Computed values

PBE+D3(BJ) predicts that Bi4Se5S (space group Pm) has a formation energy of -0.41 eV/atom.
PBE+D3(BJ) gives Bi₃AsSe₆ (space group #8) a formation energy of -0.31 eV/atom.
DFT-PBEsol predicts that Ag4Te3 (space group R-3m) has a formation energy of 0.02 eV/atom.
r2SCAN+D3(BJ)-ATM gives Sn₄SSe₇ (space group #6) a formation energy of -0.45 eV/atom.
PBE+D3(BJ) gives TiSn₂S₆ (space group #12) a formation energy of -0.79 eV/atom.
DFT-r2SCAN gives AlIn₃AsSb₃ (space group #160) a formation energy of -0.27 eV/atom.
DFT-PBEsol gives TiVWNbO₈ (space group #47) a formation energy of -2.54 eV/atom.
revTPSS gives cubic CsSnCl₃ (remark: doubtful: it includes the strain energy of another functional's geometry) a formation energy of -1.49 eV/atom.
BLYP predicts that W2MoSi6 (space group Fmmm) (remark: doubtful: it includes the strain energy of another functional's geometry) has a formation energy of 0.01 eV/atom.
DFT-r2SCAN predicts that Pb3Sn2Se5 (space group C2/m) has a formation energy of -0.57 eV/atom.
MACE-MPA-0 (machine-learned potential) predicts that PdNi₅ (space group #10) has a formation energy of 0.04 eV/atom.
DFT-r2SCAN predicts that Pd₃Ag₂CuSn₂ (space group #25) has a formation energy of -0.22 eV/atom.
r2SCAN+D3(BJ) predicts that Zn₂NCl (space group #156) (remark: doubtful: it includes the strain energy of another functional's geometry) has a formation energy of -0.44 eV/atom.
SevenNet-0 (machine-learned potential) predicts that Ta₂VC₃ (space group #15) has a formation energy of -0.55 eV/atom.
revPBE gives Mg2Cd3ZnO6 (space group C2/m) a formation energy of -1.52 eV/atom.
PBE+D3(BJ) gives Bi₂InSbTe₆ (space group #8) a formation energy of -0.20 eV/atom.
DFT-PBEsol gives cubic AlSb (remark: doubtful: it includes the strain energy of another functional's geometry) a formation energy of -0.12 eV/atom. As measured, it has a formation enthalpy of -50.4 kJ/mol (298 K, tabulated standard enthalpy).
PET-MAD-S 1.6 (machine-learned potential) predicts that Ca₃SnTe₄ (space group #221) has a formation energy of -1.52 eV/atom.
DFT-r2SCAN gives an ultrathin sheet of In₄Te₂SeS a formation energy of -0.56 eV/atom.
DFT (LDA) predicts that Ti₂Ag (space group #139) has a formation energy of -0.09 eV/atom. In the lab, it shows a formation enthalpy of -6.901 kJ/mol (powder, direct synthesis calorimetry).
DFT-PBE predicts that HfZr₂N₃ (space group #164) (remark: doubtful: it includes the strain energy of another functional's geometry) has a formation energy of -1.73 eV/atom.
DFT-PBEsol gives PbCdSeTe (space group R3m) a formation energy of -0.39 eV/atom.
MACE-MPA-0 (machine-learned potential) predicts that Hf₂GeSi₃ (space group #5) has a formation energy of -0.45 eV/atom.
DFT-PBE predicts that Ta2Nb2PN3 (space group C2) (remark: doubtful: it includes the strain energy of another functional's geometry) has a formation energy of -0.98 eV/atom.